Computed values

When a (1 1 0)-oriented surface of PdPt₇ (No. 225) is calculated with r²SCAN, the vacuum work function is 5.3 eV.

When Ca₃Hf₂O₇ (No. 68) is calculated with HSE, the computed minimum direct band gap is 5.64 eV.

When Li2NiMn(PO4)2 (P21/m) is calculated with r2SCAN+U, the largest local moment is 4.22 μ_B, the magnetization is 0.00 T and the lowest energy among non-FM spin configurations, referenced to FM is -14 meV per magnetic atom.

We ran r²SCAN on B20 CrSi and found that its crystallographic density Dx is 5.39 g cm⁻³, its energy relative to competing phases is 70 meV per atom, its energy of cohesion is 4.25 eV atom⁻¹ and its electronic density of states at the Fermi level N(EF) is 0.39 per eV per atom. As measured, it has a density of 5.38 g/cm³ (B20).

When a (0 0 1)-oriented surface of ThFe₅Al₇ (No. 44) is calculated with r²SCAN, the surface formation energy is 1.7 J m-2.

We ran r²SCAN on Hf₁₅MoO₃₂ (No. 1) (remark: the magnetic order is undecided) and found that its net spin moment is 0.0 μB/atom.

When Ag₂OsBr₆ (No. 148) is calculated with r2SCAN+rVV10, the formation energy per atom is -0.3 eV atom⁻¹.

When CuGeAsTe (No. 29) is calculated with HSE, the computed energy gap is 0.4 eV.

When the (110) surface of Co2MnAl (Fm-3m) (slab: large) is calculated with RPBE, the RPBE ΔE_ads(*H) is -0.78 eV, the RPBE ΔE_ads(*S) is -2.408 eV and the ΔE_H* − ΔE_S* (RPBE) is 1.63 eV.

We ran r2SCAN+U (on a learned potential's structures, which DFT didn't relax again where its forces were small, with any size correction from that potential's own relaxations) on Gd2MoO6 (C2/c) (ion: H, by: interstitial, directions: 3) and found that its migration energy Em for 3D diffusion of H_i is 1.02 eV.

We ran r2SCAN+rVV10 on MoF₃ (No. 167) and found that its crystallographic density Dx is 4.72 g cm⁻³, its energy relative to competing phases is -116 meV per atom and its energy of cohesion is 4.77 eV atom⁻¹. In experiments on it, the density is 4.64 g/cm³.

When a (0 0 1)-oriented surface of Ca₂PdAl₃ (No. 8) is calculated with r²SCAN, the surface formation energy is 0.8 J m-2.

When a (2 0 1̄)-oriented surface of Pd₄AuB (No. 12) is calculated with r²SCAN, the surface formation energy is 1.5 J m-2.

We ran HSE on Ca4In2O (I41/amd) and found that its computed energy gap is 0.0 eV.

When Al₄C₂SeS (No. 82) is calculated with HSE, the net spin moment is 0.0 μB/atom.

We ran HSE on PdSeO₃ (No. 11) and found that its computed minimum direct band gap is 3.22 eV and its computed electronic band gap Eg with SOC included is 2.80 eV. When PdSeO3 (P21/m) is measured, the optical gap is 2.71 eV (nanostructure, 2 layers, UV-vis absorption).

When a (0 0 1)-oriented surface of Ruddlesden–Popper Ba₃Zr₂O₇ is calculated with r²SCAN (remark: with the H2O split), the adsorption energy for H₂O bound to a cationic metal or metalloid centre is -1.42 eV and the E_ads(H₂O) − E_ads(NH₃) on a metal or metalloid ion is -0.86 eV.

We ran r²SCAN on Pd₂AuSn₂ (No. 156) and found that its incompressibility is 114 GPa.

When CuC₂H₄SI (No. 2) is calculated with r2SCAN+rVV10, the formation energy per atom is -0.2 eV atom⁻¹.

We ran r2SCAN+U (on a learned potential's structures, which DFT didn't relax again where its forces were small, with any size correction from that potential's own relaxations) on NiAsO₃ (No. 1) and found that its copper interstitial migration energy along the most favorable pathway is 0.973 eV.

We ran r2SCAN+rVV10 on Y5Se2S5 (C2/m) and found that its elongation of the Wulff shape is 1.03, its Wulff shape flatness is 1.142, its percentage of total facet area from the dominant form in the equilibrium morphology is 47 %, its weighted surface energy of the Wulff shape is 0.79 J m-2, its formation energy of a 5 nm nanoparticle is -2.179 eV atom⁻¹ and its sphericity of the equilibrium crystal shape is 0.88.

When the point defect Bᵢ in Cu₅Ge₂ (No. 63) is calculated with r²SCAN (remark: sensitive to the k-mesh), the B binding energy (one added atom) is -1.19 eV.

When SrCaLaBiO₆ (No. 7) is calculated with HSE, the formation energy per atom is -2.4 eV atom⁻¹.

When CuTaO3 (C2/m) is calculated with r2SCAN, averaged at 300 K, over all directions, the average hole effective mass is 21.29 mₑ.